First-principles data

## cubic O3SrTi
r2SCAN results
calculated smallest direct gap: 2.558 eV
experimental value: smallest direct gap = 3.75 eV (perovskite, ellipsometry)

## cubic CdTe, [111] axis strained uniaxially by -2.4%
HSE06 results
calculated smallest direct gap: 1.221 eV
experimental value: unstrained CdTe (F-43m): band gap = 1.45 eV (298 K)